Calculated properties

GeRu₄SnZn₂ in P4/mmm, No. 123 was studied in HSE, where its density of states within about 0.2 eV of the Fermi level equals 0.685 states/eV per atom.

AsGa₃NP in P3m1, No. 156 (at 5 GPa) was studied in r²SCAN, where its density of states within about 0.2 eV of the Fermi level equals 0.062 states/eV per atom.

Ba4CoCuAg2N2 in I4/mmm was studied in LDA, where its density of states within about 0.2 eV of the Fermi level equals 0.502 states/eV per atom.

Within GGA-PBEsol, AuCuTi₄ in P4/mmm, No. 123 (on the lattice of Ti4NiCu) is found to have a density of states within about 0.2 eV of the Fermi level of 0.577 states/eV per atom, a Drude plasma energy (mean over directions) of 3.211 eV, a Drude plasma energy (in the basal plane) of 3.383 eV, a Drude plasma energy (along c) of 2.837 eV, a resistivity times mean free path, ρλ (mean over directions) of 17.01 10⁻¹⁶ Ω m² and a resistivity times mean free path, ρλ (in the basal plane) of 15.04 10⁻¹⁶ Ω m².

Within WC, In₃Ir₂Mg₃Pt in P6̄2m, No. 189 is found to have a density of states within about 0.2 eV of the Fermi level of 0.444 states/eV per atom.

Experiment gives CoFe (ordered CsCl type, Pm-3m) an ordered moment of 3.05 μB (for Fe, approximate). Within HSE, CoFe in Amm2, No. 38 (remark: doubtful: it relaxed to a cell whose proportions differ from the given one's by over 8%) is found to have a density of states within about 0.2 eV of the Fermi level of 0.274 states/eV per atom, a spin polarisation near the Fermi level of -21.88 % and a largest spin moment on one atom of 3.257 μB.

ruthenium monoaluminide in P2₁3, No. 198 (on the lattice of PtAl) was studied in GGA-PBEsol, where its density of states within about 0.2 eV of the Fermi level equals 0.821 states/eV per atom.

Within r²SCAN+SOC, ordered Ge₀.₅Si₃.₅C in R3m, No. 160 (at 4 GPa) is found to have a density of states within about 0.2 eV of the Fermi level of 0.079 states/eV per atom.

Measurements on V3Si (Pm-3n) find a plasma energy of 3.4 eV (Drude fit to optical constants). Within GGA-PBEsol, trivanadium silicide in Pm3̄m, No. 221 is found to have a density of states within about 0.2 eV of the Fermi level of 1.392 states/eV per atom, a mean Fermi velocity of 1.810 10⁵ m/s, a Drude plasma energy (mean over directions) of 3.927 eV and a resistivity times mean free path, ρλ (mean over directions) of 7.830 10⁻¹⁶ Ω m².

Within optB88-vdW, Ga3In2P4Sb in Imm2 is found to have a density of states within about 0.2 eV of the Fermi level of 0.034 states/eV per atom.

BaNi₃ in R3̄m, No. 166 (+2% uniaxial strain along [0001], other dimensions held) was studied in GGA-PBEsol, where its density of states within about 0.2 eV of the Fermi level equals 0.957 states/eV per atom, its mean Fermi velocity equals 2.692 10⁵ m/s, its energy relative to the unstrained cell equals 2.970 meV/atom and its uniaxial stress, positive in tension equals 2.498 GPa.

Within HSE, TiMoN in P4/nmm is found to have a density of states within about 0.2 eV of the Fermi level of 0.381 states/eV per atom, a shear modulus (Hill average) of 151.1 GPa, a Young's modulus (Hill average) of 383.5 GPa, an elastic constant C11 of 502.3 GPa, an elastic constant C12 of 89.08 GPa and an elastic constant C13 of 201.3 GPa.

Y2Pd2Ge in Immm was studied in GGA-PBEsol, where its density of states within about 0.2 eV of the Fermi level equals 0.663 states/eV per atom, its shear modulus (Hill average) equals 32.08 GPa, its Young's modulus (Hill average) equals 87.72 GPa, its Drude plasma energy (mean over directions) equals 3.681 eV, its resistivity times mean free path, ρλ (mean over directions) equals 16.14 10⁻¹⁶ Ω m² and its Poisson's ratio (Hill average) equals 0.367.

NiRuZr₄ in I422, No. 97 was studied in mBEEF, where its density of states within about 0.2 eV of the Fermi level equals 1.179 states/eV per atom.

Within r²SCAN+rVV10, delta-Al₃Ni₂ (-1% uniaxial strain along [11-20]) is found to have a density of states within about 0.2 eV of the Fermi level of 0.237 states/eV per atom.

Within LDA, ScIr2Al3 in P6/mmm (on the lattice of YIr2Al3) is found to have a density of states within about 0.2 eV of the Fermi level of 0.583 states/eV per atom.